First-principles data

We ran r2SCAN+D3(BJ) on trigonal Hf2SnSSe5 [P3m1] (-2% isotropic strain within the (0001) plane) and found that its calculated direct gap E_g,dir is 1.256 eV. When rhombohedral cadmium sulfide [R-3m] is calculated with r2SCAN+D3(BJ), the hole conductivity effective mass (directional harmonic mean) is 0.581 m0, the Hill-averaged shear modulus G_H is 9.71 GPa, the Young's modulus E in the Hill approximation is 26.60 GPa, the single-crystal elastic constant C11 is 95.43 GPa and the single-crystal elastic constant C12 is 56.91 GPa. Experimentally, CdS (P63mc) has a Young's modulus of 42 GPa. Experimentally, CdS (hexagonal, P63mc) has a shear modulus of 15 GPa (polycrystal, 293 K). Experimentally, CdS (phase not stated) has a hole mass of 0.8 m_e (weighted average). When tetragonal CrPt5 [P4/mmm] is calculated with PBEsol+DMFT, the highest long-lived on-site d-electron moment in the paramagnetic (PM) phase is 1.168 μ_B, the maximum equal-time d-shell moment is 2.385 μ_B and the quasiparticle mass enhancement is 1.401. We ran HSE06 on monoclinic Ag4C4N4Te3S [Pm] (+1.5% isotropic strain within the (001) plane) (remark: doubtful) and found that its extinction coefficient k at 589 nm is 0.000. When monoclinic LiH3O2 [C2/m] (+1.5% isotropic strain within the (001) plane) is calculated with r2SCAN+D4, the electron band mass is 0.56 m0. When orthorhombic Cs2Cu2ZrTe4 [C222] is calculated with r2SCAN, the E_f is -0.9 eV/atom. When cubic Cu3Ga [Fm-3m] is calculated with PBEsol, the electronic density of states near the Fermi level (within about 0.2 eV) is 0.267 states/eV per atom, the ⟨v_F⟩ is 11.73 10⁵ m/s, the single-crystal elastic constant C11 is 157.2 GPa, the single-crystal elastic constant C12 is 157.4 GPa and the single-crystal elastic constant C44 is 104.5 GPa. When trigonal Ga3B3As4P2 [P3m1] is calculated with r2SCAN, the E_f is -0.1 eV/atom. We ran PBEsol on orthorhombic Zn2SSe [Pmmn] and found that its E_f is -0.5 eV/atom. We ran PBEsol on SrNi2Ga2 [I4/mmm] (remark: without LO-TO splitting) and found that its highest-frequency Γ mode without LO–TO splitting is 251 cm-1. We ran PBEsol on orthorhombic V5Rh6Ni [Immm] (-3% [100] uniaxial strain) and found that its volume is 13 Å^3/atom. We ran r2SCAN on NiTiO3 [R32] (-1.5% biaxial strain in the (0001) plane) (remark: not the ground state) and found that its volume is 10 Å^3/atom. Measurements on unstrained NiTiO3 (R-3) find a volume of 10.11 Å³/atom (diffraction). We ran SevenNet-0 (machine-learned potential) on rhombohedral ScGaN2 [R-3m] and found that its minimum optical phonon frequency ω_min at the Γ point (imaginary modes negative) is 111.2 cm-1. When monoclinic silicon tetrafluoride [C2/c] (+2% equibiaxial strain in (001), other strain components zero) is calculated with r2SCAN+D3(BJ), the calculated direct gap E_g,dir is 8.926 eV. When SrCuSn [P63/mmc] is calculated with vdW-DF-C09 (remark: doubtful: it relaxed to a cell whose proportions differ from the given one's by over 8%; without LO-TO splitting), the highest-frequency Γ mode without LO–TO splitting is 186 cm-1. We ran CHGNet 0.3.0 (machine-learned potential) on ZnHg2SSe2 [P3m1] (at 3 GPa) and found that its volume is 22 Å^3/atom.